We ran GGA-PBE on a neutral C interstitial defect in L12 Au3Pd (supercell of 32 atoms, under palladium-rich conditions) and found that its formation energy is 2.8 eV. We ran GGA-PBE on a neutral H interstitial defect in β-cobalt (27-atom supercell, referenced to the pure elements) (remark: doubtful: it includes the strain energy of another functional's geometry) and found that its formation energy is 0.4 eV. We ran PET-OMat-S (machine-learned potential) on a neutral Sb-on-Te antisite defect in LaSbTe (P4/nmm) (24-atom supercell, referenced to the pure elements) and found that its formation energy is 1.7 eV. We ran optB88-vdW on a neutral Ti-on-Cu antisite in TiCu (P-6m2) (36-atom cell, Cu-rich) (remark: doubtful: it includes the strain energy of another functional's geometry) and found that its formation energy is -0.7 eV. When a neutral Ge-on-Si antisite defect (4-fold site) in GeN4Si2 (Imma) (28-atom supercell, referenced to the pure elements) is calculated with GGA-PBE (remark: doubtful: it includes the strain energy of another functional's geometry), the formation energy is 2.2 eV. When a neutral Se monovacancy (site 2 of 2) in SSeSn (P3m1) (24-atom supercell, referenced to the pure elements) is calculated with revPBE+D3(BJ) (remark: doubtful: it includes the strain energy of another functional's geometry), the formation energy is 1.5 eV. When a neutral B monovacancy in Al2BGaN4 (Pm) (32-atom supercell, referenced to the pure elements) is calculated with r2SCAN+rVV10 (remark: doubtful: a reported test of magnetic order or of stability may not show what is said of it), the formation energy is 4.7 eV. We ran GGA-PBE on a neutral Nb monovacancy in NbC (niobium carbide) (F-43m) (supercell of 32 atoms, under niobium-rich conditions) and found that its formation energy is 4.3 eV. When the neutral Al self-interstitial in ordered Ga0.75Al0.25P (Amm2) (32-atom supercell, referenced to the pure elements) is calculated with GGA-PBE, the formation energy is 3.1 eV. When a neutral Cr vacancy in Cr (Im-3m) (32-atom cell, from the pure elements) is calculated with ADP (force field), the formation energy is 1.8 eV. Measurements on Cr (Im-3m) find a vacancy formation energy of 2 eV (give or take 0.2, from 296 to 2,049 K, by positron annihilation). When a neutral Se monovacancy (next to 1 Hg and 3 Zn) in ordered Hg0.4Zn0.6S0.4Se0.6 (Cm) (30-atom supercell, referenced to the pure elements) is calculated with r²SCAN (remark: doubtful: it includes the strain energy of another functional's geometry), the formation energy is 2.2 eV. We ran PET-OMAD-S (machine-learned potential) on a neutral Se vacancy (site 4 of 4) in WSSe (Pm) (24-atom cell, from the pure elements) (remark: doubtful: it includes the strain energy of another functional's geometry) and found that its formation energy is 3.0 eV. When a neutral Mo monovacancy (next to 6 Se) in ordered W0.5Mo0.5SSe (P3m1) (36-atom supercell, referenced to the pure elements) is calculated with PET-OMat-S+D3(BJ) (machine-learned potential), the formation energy is 4.7 eV. We ran MACE-MPA-0 (machine-learned potential) on a neutral As monovacancy (next to 4 Ga) in AlAs3Ga2 (P3m1) (24-atom supercell, referenced to the pure elements) and found that its formation energy is 2.8 eV. When a neutral Mg monovacancy (site 2 of 2) in ordered Mg2Ge0.5Si0.5O4 (P3m1) (28-atom supercell, referenced to the pure elements) is calculated with GGA-PBE, the formation energy is 9.9 eV. When a neutral N vacancy in rock-salt ZrN (Fm-3m) (54-atom cell, N-rich) is calculated with GGA-PBEsol (remark: doubtful), the formation energy is 3.7 eV. When the neutral Ge self-interstitial in ordered Ge0.125Si0.875 (R3) (supercell of 32 atoms, under silicon-rich conditions) is calculated with r2SCAN+rVV10 (remark: doubtful: it includes the strain energy of another functional's geometry), the formation energy is 1.7 eV. When a neutral Ni monovacancy in C15 Ni2Zr (supercell of 24 atoms, under nickel-rich conditions) is calculated with GGA-PBEsol, the formation energy is 2.6 eV. We ran LDA on the neutral Se self-interstitial in orthorhombic silicon diselenide (Ibam) ((100) biaxial strain ε = +1.5%, 36-atom cell, Se-rich limit) (remark: doubtful: it includes the strain energy of another functional's geometry) and found that its formation energy is 0.5 eV. We ran GGA-PBEsol on a neutral Si-on-Ni antisite defect in Ni2Pd3PtSi3 (Amm2) (36-atom supercell, referenced to the pure elements) and found that its formation energy is 2.4 eV. We ran r²SCAN on a neutral Al monovacancy in ordered MgGa0.5Al1.5O4 (R-3m) (28-atom supercell, referenced to the pure elements) and found that its formation energy is 12.6 eV. We ran PET-OMat-S (machine-learned potential) on a neutral Bi-on-Sb antisite in a sheet of BiSbTe3 (20-atom cell, from the pure elements) and found that its formation energy is -0.2 eV. We ran PET-OMat-S (machine-learned potential) on a neutral B-on-Ga antisite defect in BGaP2 (P3m1) (36-atom supercell, referenced to the pure elements) and found that its formation energy is -0.3 eV. We ran r²SCAN on a neutral Sb monovacancy (next to 1 Al and 3 B) in AlBSb2 (R3m) (28-atom supercell, referenced to the pure elements) and found that its formation energy is 3.8 eV. We ran MACE-MPA-0 (machine-learned potential) on a neutral C monovacancy (next to 5 Ta and 1 Zr) in C5Ta4Zr (C2/m) (30-atom supercell, referenced to the pure elements) and found that its formation energy is 0.7 eV. When a neutral Al-on-P antisite defect (next to 1 Al and 3 In) in ordered In0.5Ga0.25Al0.25P (P3m1) (32-atom supercell, referenced to the pure elements) is calculated with GGA-PBEsol, the formation energy is 2.7 eV. When a neutral Cu-on-Lu antisite defect in AuBe5-type Cu5Lu (supercell of 24 atoms, under lutetium-rich conditions) is calculated with PBE+D3 (remark: doubtful: it includes the strain energy of another functional's geometry), the formation energy is 2.8 eV. We ran PET-OMat-S (machine-learned potential) on a neutral H interstitial defect in MoS2Te2V (P3m1) (24-atom supercell, referenced to the pure elements) (remark: doubtful: it includes the strain energy of another functional's geometry) and found that its formation energy is -0.1 eV. When a neutral S-on-Se antisite defect in ordered In2S2.5Se0.5 (C2) (40-atom supercell, referenced to the pure elements) is calculated with r²SCAN, the formation energy is -0.2 eV. When a neutral O monovacancy (site 3 of 4) in CdO6Zn5 (R3) (24-atom supercell, referenced to the pure elements) is calculated with PBEsol+D3(BJ), the formation energy is 4.3 eV. We ran PBE+D3 on a neutral Cl vacancy in Mg2PCl (P3m1) (36-atom cell, from the pure elements) (remark: doubtful: it includes the strain energy of another functional's geometry) and found that its formation energy is 5.0 eV. We ran GGA-PBEsol on a neutral H interstitial defect in BaTiO3 (barium titanate) (Pm) (30-atom supercell, referenced to the pure elements) and found that its formation energy is 0.8 eV.